Calculated properties

Compound, Symmetry, System, Functional, Remark, Result, experiment
SrBi2O6, P-31m, -, vdW-DF2, -, E_f -1.53 eV atom⁻¹, -
zinc oxide, -, -, PBE0, -, E_f -1.55 eV atom⁻¹, "formation enthalpy = -348.3 kJ/mol (zincite, 298 K)"
chalcopyrite copper indium sulfide, -, -, LAK, -, vL 4.84 km s⁻¹; vT 2.51 km s⁻¹; Debye temperature 293 K, "Debye temperature = 273 K (roquesite, extrapolated to 0 K)"
hexagonal Sc3In, P63/mmc, -, RPBE, -, volume 24.1 Å³/atom, volume = 23.13 Å³/atom (diffraction)
T′-neodymium cuprate, #139, -, r²SCAN+rVV10, 4f moments left out, spin magnetic moment μS on the copper atom 0.48 Bohr magnetons, "ordered moment = 0.46 μB (for Cu, neutron scattering)"
silver molybdate, #227, r²SCAN-relaxed geometry, r²SCAN0, -, calculated Eg^dir 4.65 eV, "optical gap = 3.38 eV (the highest of five samples, the lowest being 3.30 eV, at an unstated temperature, by diffuse reflectance, on a powder)"
chalcopyrite cadmium silicon arsenide, -, -, B3LYP, -, static εr 13.8, -
calcium zinc oxysulfide, #186, -, DFT-HSE06, -, volume 17.4 Å³/atom, -
CsSbSe2, #14, -, PBE0, -, volume 37.5 Å³/atom, volume = 35.65 Å³/atom (diffraction)
EuSe2, I4/mcm, -, HSE06+D3, -, volume 25.2 Å³/atom, -
tetragonal scheelite bismuth vanadate, -, -, DFT-r2SCAN, -, volume 12.7 Å³/atom, BiVO4 (Pbcn): volume = 13.51 Å³/atom (diffraction)
olivine lithium iron phosphate, -, -, PBEsol+U, "of the electrons alone, at long wavelengths, on the crystal relaxed again in that, with a U of 3.5 eV on Fe", n 1.80; birefringence 0.0244, "refractive index = 1.694 (triphylite, at 589 nm, least principal value), size of the birefringence = 0.007 (triphylite, at 589 nm)"
olivine-type cadmium orthogermanate, #62, -, HSE06+D3, -, cell length a 11.095 Å; lattice parameter b 6.552 Å; unit cell dimension c 5.188 Å, "a = 11.12, b = 6.57, c = 5.19 Å (diffraction, on the paper's own axes)"
Cu2ZnSnS4, I-4, -, r²SCANh, -, volume 19.8 Å³/atom, "volume = 20.02 Å³/atom (293 K, diffraction)"
iridium, -, -, PBE+D3, -, cell length a 3.840 Å, "a = 3.84 Å (fcc, 298 K)"
strontium digermanide, #164, -, rVV10, -, cell length a 4.206 Å; unit cell dimension c 5.180 Å, "a = 4.104, c = 5.165 Å (experimental value quoted from Evers et al.)"
Ba4B11O20F, #36, -, DFT (LDA), -, cell length a 18.632 Å; lattice parameter b 10.506 Å; unit cell dimension c 8.498 Å, "a = 18.811, b = 10.715, c = 8.603 Å (296 K, diffraction, on the paper's own axes)"
fergusonite lanthanum niobate, -, -, DFT-HSE06, -, ε_inf 4.03, -
α-copper indium diselenide, -, -, r²SCAN0, -, bulk modulus B 62 GPa, bulk modulus = 75 GPa
NdFeO3, Pnma, -, DFT-PBEsol, -, cell length a 5.617 Å; lattice parameter b 7.686 Å; unit cell dimension c 5.385 Å, "a = 5.584, b = 7.764, c = 5.453 Å (powder XRD, on the paper's own axes)"
filled skutterudite Fe4CeP12, -, -, r²SCAN+D3, -, elastic stiffness constant C33 390 GPa; elastic stiffness constant C44 144 GPa; elastic stiffness constant C66 144 GPa, -
ytterbium hexaboride, #221, -, optB86b-vdW, -, vL 6.81 km s⁻¹; vT 3.76 km s⁻¹; Debye temperature 525 K, "Debye temperature = 265 K (298 K, from elastic constants, derived from measured elastic constants)"
gallium antimonide, -, -, r²SCAN+D4, -, effective isotropic shear modulus μ 35.3 GPa; E (polycrystalline average) 87.3 GPa; ν_iso 0.238; elastic stiffness constant C11 88.7 GPa; elastic stiffness constant C12 38.9 GPa; elastic stiffness constant C13 38.9 GPa, "shear modulus = 34.2 GPa (isotropic average of measured elastic constants), Young's modulus = 76 GPa (cubic, 298 K), Poisson's ratio = 0.3 (sphalerite), C11 = 88.39 GPa (single crystal, 298 K), C12 = 40.4 GPa (single crystal, 298 K, adiabatic)"
Cr3Si-type V3Ge, -, -, optB88-vdW, -, spin magnetic moment μS on the vanadium atom 0.00 Bohr magnetons, -
YbKSiS4, #4, -, DFT-PBE, -, total magnetic moment per atom 0.14 Bohr magnetons per atom, -
γ'-molybdenum monocarbide, #194, -, HSEsol, -, cell length a 2.988 Å; unit cell dimension c 10.431 Å, "a = 2.932, c = 10.97 Å (γ′, hexagonal, x-ray diffraction)"
Al2Mg3Si3O12, #230, -, HSEsol, -, calculated Eg^dir 7.19 eV, "band gap = 8.7 eV (pyrope, 300 K, normal-incidence specular reflectance)"
half-Heusler titanium nickel tin, -, -, HSE06+D3, -, calculated VBM–CBM gap 0.64 eV, -
Sn3NaK3Se8, #125, lattice parameters and atomic positions from r2SCAN+rVV10, DFT-HSE06, -, calculated Eg^dir 2.40 eV, -
Lu5Sn3, P63/mcm, -, "PET-OMat (a learned potential that was trained on PBE), at its own relaxed structure and not DFT's", -, volume 26.5 Å³/atom, -
terbium scandate, #62, -, SCAN, -, volume 12.2 Å³/atom, volume = 12.39 Å³/atom (diffraction)
zirconium silicon sulfide, #129, -, vdW-DF-cx, -, volume 16.8 Å³/atom, volume = 16.86 Å³/atom (diffraction)